Calculated properties

| formula | space group | system | functional | remark | result | observed |
|---|---|---|---|---|---|---|
| In5GaP6 | P31m | - | PBEsol | - | ΔE_f -0.23 eV per atom | - |
| MoN | P6₃/mmc | - | PBEsol | - | cell parameter a 2.831 Å; length of lattice vector c 11.31 Å; calculated density 9.307 g/cm^3; mean NN distance 2.146 Å | MoN (phase not stated): density 9180 kg/m³ |
| IrSb3 | Im-3 | -0.8% uniaxial strain along [111] | HSE06 | - | calculated energy gap 0.70 eV | - |
| AlGaP₂S₈ | C2 | - | MACE-MPA-0+D3(BJ) (machine-learned potential) | - | lowest ω_opt(Γ) (< 0 if imaginary) 51.23 cm^-1 | - |
| SiC | P-6m2 | - | r2SCAN+rVV10 | doubtful: it includes the strain energy of another functional's geometry | ΔE_f 1.09 eV per atom | SiC (β, cubic, F-43m): formation enthalpy -65.3 kJ/mol (298 K) |
| TaSi | P63/mmc | - | LDA | - | cell parameter a 4.338 Å; length of lattice vector c 4.926 Å; calculated density 8.649 g/cm^3; mean NN distance 2.463 Å; shortest Si nearest-neighbour distance 2.463 Å; maximum first-shell Si–neighbour separation r_max 2.504 Å | - |
| InAl₂PAs₂ | I-4m2 | - | LDA (VWN) | - | orientationally averaged effective hole mass (harmonic average) 0.185 mₑ | - |
| Fe₂B | I4/mcm | FM | LDA | - | ΔE_f -0.43 eV per atom | Fe2B (I4/mcm): formation enthalpy -66.9 kJ/mol (at 298 K) |
| Cs₄BiTaCl₁₂ | R-3m | - | r2SCAN | - | orientationally averaged effective hole mass (harmonic average) 3.258 mₑ | - |
| B₄Sb₂AsP | P-42m | - | PET-MAD-S 1.6 (machine-learned potential) | - | average volume per atom 15.2 A^3/atom | - |
| rock-salt TiN | Fm-3m | - | AM05 | - | electronic DOS in a window of about ±0.2 eV centered on the Fermi energy 0.401 states/eV per atom; mean Fermi velocity ⟨v_F⟩ 7.363 10⁵ m/s | - |
| GeHfO₃ | Amm2 | - | PW91 | - | orientationally averaged effective hole mass (harmonic average) 0.853 mₑ | - |
| Sr₂HfSnO₆ | P4/mmm | initial space group P4/mmm | PBEsol | - | ΔE_f -2.90 eV per atom | - |
| PbZnS₂ | Cm | - | rev-vdW-DF2 | - | ΔE_f -0.57 eV per atom | - |
| VNBr | Cmmm | under 6 GPa pressure | HSEsol | - | net spin moment 0.22 Bohr magnetons per atom | - |
| ordered Zr₀.₅Ti₀.₅Si | Pmmm | - | PBE | - | incompressibility 121 GPa | - |
| HfTi5C3N3 | Cm | - | PET-MAD-S 1.6 (machine-learned potential) | - | G_VRH 176.6 GPa; VRH Young's modulus 431.6 GPa; Poisson's ratio (Voigt–Reuss–Hill average) 0.223; longitudinal sound velocity v_l (polycrystalline) 8.593 km s⁻¹; transverse wave speed c_T in a polycrystalline solid 5.134 km s⁻¹; Debye temperature from elastic wave velocities 778.9 K | - |
| SrSc2TiO6 | R32 | - | PBEsol | - | calculated direct gap E_g,dir 2.310 eV | - |
| ordered W₀.₅Mo₀.₅N | P3m1 | biaxial ε_∥ = -3%, (10-10) plane | LDA | doubtful: the average over energy may be far from the value at the Fermi level itself, and can even change the other way | electronic DOS in a window of about ±0.2 eV centered on the Fermi energy 0.620 states/eV per atom | - |
| CrN | I4/mmm | -2.4% strain along [110], no Poisson relaxation | revPBE | - | net spin moment 0.00 Bohr magnetons per atom | - |
| CuAlCr₂S₆ | R3 | - | PBEsol | - | average volume per atom 16.5 A^3/atom | - |
| hexagonal close-packed Ag | - | biaxial ε_∥ = -3%, (0001) plane | revPBE+D3(BJ) | - | calculated energy gap 0.00 eV | unstrained Ag (phase not stated): band gap 0 eV (a metal, no gap) |
| Ta₈CN₇ | Pm | uniaxially strained by +1.5% along [100] | PET-MAD-S 1.6 (machine-learned potential) | - | average volume per atom 13.2 A^3/atom | - |
| ordered In₀.₅Al₁.₅Se₃ | Cm | - | r2SCAN | - | mean first-shell distance ⟨R⟩ for the Se site 2.504 Å | - |